Calculated properties

At the r²SCAN level, nickel niobate (#136) shows a volume of 11.3 Å³/atom. When NiNb2O6 (Pbcn) is measured, the volume is 11.09 Å³/atom (diffraction).

According to LDA, Mg2Cd2S2SeTe (Amm2) has a volume of 26.2 Å³/atom.

According to SevenNet-l3i5 (machine-learned potential), Ag5Au2 (I4/mmm) (+1% biaxial strain in the (100) plane) has a volume of 18.2 Å³/atom.

At the optPBE-vdW level, CaIrAu (Imma) shows a volume of 19.9 Å³/atom.

At the GGA-PBEsol level, CuGaTi2O6 (R3) shows a volume of 10.1 Å³/atom.

At the PET-OMat-S (machine-learned potential) level, Zn$_4$O$_3$S (#121) (uniaxially strained by -0.8% along [110]) shows a volume of 14.0 Å³/atom.

At the PET-MAD-S 1.6 (machine-learned potential) level, copper zinc germanium sulfide (#40) shows a volume of 18.6 Å³/atom.

According to r²SCAN, MgV$_2$P$_2$O$_{10}$ (#12) has a volume of 11.6 Å³/atom.

At the r2SCAN+D3(BJ) level, C24H15F6O8AsS8 (P-1) shows a volume of 11.3 Å³/atom.

At the rev-vdW-DF2 level, Zr$_2$Pt$_2$Se$_7$Te (#156) shows a volume of 23.7 Å³/atom.

At the GGA-PBEsol level, Ti$_6$AlSn (#25) shows a volume of 16.8 Å³/atom.

At the r²SCAN level, SnBi2Se2Te2 (I-4m2) shows a volume of 31.8 Å³/atom.

According to r²SCAN, ordered MgTe$_{0.2}$Se$_{0.8}$ (#71) has a volume of 21.6 Å³/atom.

According to r²SCAN, Ta$_9$Ir (#12) (uniaxially strained by -1% along [010]) has a volume of 17.5 Å³/atom.

According to r²SCAN, Mg$_2$AuCu$_3$ (#166) has a volume of 15.2 Å³/atom.

At the r²SCAN level, Y$_4$Hf$_3$Zr$_3$O$_{18}$ (#8) shows a volume of 14.1 Å³/atom.